With vdW-DF-cx+SOC, we obtain for trigonal Mo3VS2Se6 [P3m1] a density of states within about 0.4 eV of the Fermi level of 0.170 states/eV per atom, a largest spin moment on one atom of 0.828 μB and a largest orbital moment on one atom, in size of 0.009 μB.
With DFT-PBEsol, we obtain for HgZn5S4Te2 [R3] (remark: doubtful) a static permittivity of 11.7.
Calculations on tetragonal PbSrN2 [I-42d] with DFT-PBEsol yield a volume of 18.1 Å³/atom.
Calculations on rhombohedral LaBN2 [R-3m] (biaxially strained by -0.75% in the (10-10) plane) with M08-HX yield a calculated band gap of 5.42 eV.
Calculations on rhombohedral Zn3HgSe4 [R3m] with DFT-PBEsol yield an energy of formation of -0.53 eV/atom.
Calculations on CaCd2Sb2 [P-3m1] (at 4 GPa) with DFT-PBEsol (remark: doubtful) yield a mean lattice thermal conductivity at 300 K of 2.284 W/(m K), a lattice thermal conductivity across the c axis at 300 K of 2.319 W/(m K), a lattice thermal conductivity along the c axis at 300 K of 2.213 W/(m K) and a mean lattice thermal conductivity at 300 K with a single isotope of each element of 2.295 W/(m K). Experiment gives CaCd2Sb2 (P-3m1) at ambient pressure a thermal conductivity of 1.06 W/(m K) (295 K, less the electrons' part, measured total less a negligible Wiedemann-Franz part).
Calculations on Al2Se5 [C2/m] (-2% uniaxial strain along [010]) with optB88-vdW yield a volume of 25.2 Å³/atom.
With DFT-PBEsol, we obtain for tetragonal Zn3Ta [P4/mmm] an elastic constant C33 of 151.1 GPa, an elastic constant C44 of 101.8 GPa, a Drude plasma energy (mean over directions) of 5.021 eV, a Drude plasma energy (in the basal plane) of 5.662 eV, a Drude plasma energy (along c) of 3.393 eV and a resistivity times mean free path, ρλ (mean over directions) of 15.98 10⁻¹⁶ Ω m².
Calculations on Zr2WTiSi4 [Pm] with HISS+SOC yield a density of states within about 0.2 eV of the Fermi level of 0.343 states/eV per atom.
Calculations on Sb2S5 [C2/c] with r2SCAN-L yield a volume of 24.9 Å³/atom.
Calculations on rhombohedral Ag3Ir2 [R-3m] with HSE12s yield a density of states within about 0.2 eV of the Fermi level of 0.609 states/eV per atom, a shear modulus (Hill average) of 64.71 GPa, a Young's modulus (Hill average) of 173.7 GPa, an elastic constant C11 of 347.7 GPa, an elastic constant C12 of 158.0 GPa and an elastic constant C13 of 100.3 GPa.
Calculations on tetragonal IrMn2Ge [P4/mmm] with DFT-r2SCAN yield a density of 11.06 g/cm³, a mean distance to the nearest neighbour of 2.703 Å, a lattice constant a of 3.822 Å, a lattice constant c of 3.851 Å and a mean distance from the Ir site to its 12 nearest neighbours of 2.710 Å.